3R-ZrCl2 | rev-vdW-DF2 | volume 21.3 Å^3/atom; vs expt.: volume = 21.33 Å³/atom (diffraction)
RaW3P3 (space group P63/m) | r2SCAN | volume 22.5 Å^3/atom
Pd3 Rb2 Se4 (space group Fmmm) | r²SCAN+rVV10 | volume 26.3 Å^3/atom
antiperovskite YPd3B | r2SCAN | volume 15.8 Å^3/atom
CsPb3Sn2 (space group P-3m1) | r²SCAN+rVV10 | volume 35.3 Å^3/atom
Hg1 Li1 Te2 Tl1 (space group I-4m2) | r²SCAN+rVV10 | volume 29.4 Å^3/atom
NaSnI3 (space group Imm2) | r²SCAN+rVV10 | volume 38.2 Å^3/atom
Sb1 Si1 Zr1 (space group P4/nmm) | r²SCAN+rVV10 | volume 20.2 Å^3/atom
SnPO3F (space group P-3) | r²SCAN+rVV10 | volume 17.4 Å^3/atom; vs expt.: SnPO3F (P21/c): volume = 14.88 Å³/atom (diffraction)
Br2 H12 Sr6 Zn1 (space group P-3) | r2SCAN | volume 15.2 Å^3/atom
Ag1 Cu1 S1 (space group Cmme) | r2SCAN | volume 20.3 Å^3/atom; vs expt.: Ag1 Cu1 S1 (Pmc21): volume = 17.63 Å³/atom (120 K, diffraction)
Ba1 O5 Si2 (space group Pnma) | r2SCAN | volume 15.1 Å^3/atom; vs expt.: volume = 15.05 Å³/atom (diffraction)
Cd1 N1 Th3 (space group Pm-3m) | r2SCAN | volume 25.1 Å^3/atom
Ca1 O3 Zr1 (space group R3c) | r2SCAN | volume 13.2 Å^3/atom; vs expt.: Ca1 O3 Zr1 (Pm-3m): volume = 12.99 Å³/atom (diffraction)
Cl3 I3 P2 (space group P31m) | rev-vdW-DF2 | volume 38.0 Å^3/atom
LiCu3N (space group Pm-3m) | r2SCAN | volume 11.5 Å^3/atom
PbSbO2Cl (space group Cmcm) | r²SCAN+rVV10 | volume 18.6 Å^3/atom; vs expt.: volume = 18.69 Å³/atom (diffraction)
Ag1 K1 Se1 (space group P4/nmm) | r²SCAN+rVV10 | volume 25.4 Å^3/atom; vs expt.: volume = 25.84 Å³/atom (diffraction)
KCu6S2 (space group I4/mmm) | r²SCAN+rVV10 | volume 15.3 Å^3/atom
Fe1 S2 Tl1 (space group C2/m) | r²SCAN+rVV10 | volume 23.4 Å^3/atom; vs expt.: volume = 23.69 Å³/atom (diffraction)
Ag2 Hg1 I4 (space group P2_1) | r2SCAN | volume 39.1 Å^3/atom; vs expt.: Ag2 Hg1 I4 (I-4): volume = 36.01 Å³/atom (diffraction)
Cs2LiInCl6 (space group Fm-3m) | r²SCAN+rVV10 | volume 26.8 Å^3/atom; vs expt.: Cs2LiInCl6 (R-3m): volume = 28.02 Å³/atom (diffraction)
Ga1 O7 Sb1 Y2 (space group Imma) | r2SCAN | volume 12.0 Å^3/atom
Be3 Mg4 O13 Si3 (space group P-43n) | r²SCAN+rVV10 | volume 10.8 Å^3/atom